Simulation summary

| compound | space group | case | theory | remark | result | observed |
|---|---|---|---|---|---|---|
| MgTi2O5 | Pmmn | - | r²SCAN | - | heat of formation -3.11 eV per atom | MgTi2O5 (Cmcm): formation enthalpy = -2509 kJ/mol (298 K, NIST-JANAF thermochemical tables) |
| In2Ga2P3Sb | Cmm2 | - | HISS+SOC | - | theoretical Eg^dir 0.937 eV | - |
| ordered Al0.8Ga0.2N | R-3m | - | HSE | - | effective mass of electrons 0.41 mₑ | - |
| Au7Ga | Fm-3m | - | PBEsol+SOC | - | mean density of states in a window of roughly ±0.2 eV centred on EF 0.365 states/eV per atom | - |
| Al2B5N6P | R3m | +3% biaxial strain in the (0001) plane, other dimensions held | HSE | - | theoretical Eg^dir 2.171 eV; elastic strain energy 27.83 meV per atom; average in-plane stress (tensile positive) 17.54 GPa | - |
| GaN | R3m | at 5 GPa | CAM-B3LYP | - | theoretical VBM–CBM gap 6.35 eV | GaN (2H, P63mc) at ambient pressure: band gap = 3.39 eV (300 K) |
| BaSrMgB2S6 | Cm | -2% biaxial strain in the (100) plane | r²SCAN | - | V/N 21.4 Å³/atom | - |
| K2NiF4-type Rb2ZnF4 | I4/mmm | - | PET-MAD-S 1.6 (machine-learned potential) | - | heat of formation -2.88 eV per atom | - |
| Ti3Ga | Pmmn | - | SCAN+rVV10 | - | mean density of states in a window of roughly ±0.2 eV centred on EF 0.782 states/eV per atom | - |
| ordered Sc0.75Al0.25N | Pm-3m | under 8 GPa pressure | GGA-PBEsol | without LO-TO splitting | highest phonon wavenumber at q = 0 (without LO–TO splitting) 583 1/cm | - |
| CaLa | P4/nmm | - | mBEEF | - | V/N 40.4 Å³/atom | - |
| Sn2Mo2CGe3 | Pmm2 | - | GGA-PBEsol | - | lowest optical phonon frequency at Γ (imaginary shown as negative) -91.82 1/cm | - |
| CaIr2As2 | I4/mmm | - | PET-MAD-S 1.6 (machine-learned potential) | - | lowest optical phonon frequency at Γ (imaginary shown as negative) 98.17 1/cm | - |
| V6Cu3Ag | Amm2 | - | GGA-PBEsol | - | heat of formation 0.07 eV per atom | - |
| InCdAs2 | P2/m | - | HSE | - | heat of formation 0.04 eV per atom | - |
| TaTi2Al4 | I4/mmm | - | TM | - | V/N 16.0 Å³/atom | - |
| Cu2ZnSiSe4 | I-42m | - | HSE | doubtful: it includes the strain energy of another functional's geometry | heat of formation -0.55 eV per atom | - |
| BaIr2As2 | I4/mmm | - | r²SCAN | without LO-TO splitting | highest phonon wavenumber at q = 0 (without LO–TO splitting) 264 1/cm | - |
| SrIrZn2 | R3m | - | GGA-PBEsol | - | V/N 21.6 Å³/atom | - |
| Cd2Zn3S2Te3 | R3m | at 1.5 GPa | DD-r2SCANH | - | theoretical Eg^dir 1.242 eV | - |
| In3AlP3Sb | R3m | [0001]–[11-20] shear strain: +2.25% | PET-OMat-S (machine-learned potential) | - | lowest optical phonon frequency at Γ (imaginary shown as negative) 33.36 1/cm | - |
| PtS | P4_2/mmc | uniaxial [100] strain of -1.5% | HSE | - | unit-cell parameter c 6.093 Å; theoretical density 10.21 g/cc; mean nearest-neighbour (NN) spacing 2.311 Å; min. Pt–1NN distance 2.309 Å; maximum first-shell Pt–neighbour separation r_max 2.317 Å; mean transverse normal strain 0.317 % | unstrained PtS (P42/mmc): a = 3.47, c = 6.11 Å (X-ray powder diffraction), density = 10.06 g/cm³ |
| KInC2O6 | R-3 | - | r²SCAN | - | lowest optical phonon frequency at Γ (imaginary shown as negative) 106.5 1/cm; average high-frequency dielectric constant 2.611; directionally averaged long-wavelength refractive index 1.616; birefringence Δn (ne − no) -0.221 | - |
| WMo8 | I4/mmm | - | PET-MAD-S 1.6 (machine-learned potential) | - | K0 181 GPa | - |
| GaAlAsSb | Pmm2 | - | GGA-PBEsol | - | lowest optical phonon frequency at Γ (imaginary shown as negative) 62.27 1/cm; orientation-averaged phonon thermal conductivity at room temperature 29.14 W/(m K); average lattice thermal conductivity of the isotopically pure crystal at room temperature 29.56 W/(m K) | - |
| InCdGaF6 | P312 | - | evGW0@r2SCAN | - | theoretical Eg^dir 6.091 eV | - |
| Ti3GaC | Cmcm | - | MACE-MPA-0 (machine-learned potential) | - | heat of formation -0.68 eV per atom | - |
| ordered CdS0.75Se0.25 | P3m1 | - | GGA-PBEsol | without LO-TO splitting | highest phonon wavenumber at q = 0 (without LO–TO splitting) 292 1/cm | - |
| Fe2AlSi | P4/mmm | - | OFR2 | - | V/N 10.7 Å³/atom | - |
| BaMoO4 | I41/amd | - | PET-OMat-S (machine-learned potential) | - | c44 13.34 GPa; ν_VRH 0.374; longitudinal sound speed in the polycrystalline material 3.993 km s⁻¹; S-wave velocity of the polycrystalline material 1.791 km s⁻¹; ΘD (elastic) 222.4 K | BaMoO4 (I41/a): Debye temperature = 295 K (calorimetric, relaxation calorimetry at very low temperatures) |
| NaSbO2 | C2/c | - | GGA-PBEsol | - | theoretical VBM–CBM gap 1.28 eV | - |
| HfGe | P6_3/mmc | NiAs-type starting geometry | RPA@r2SCAN | - | heat of formation -0.49 eV per atom | - |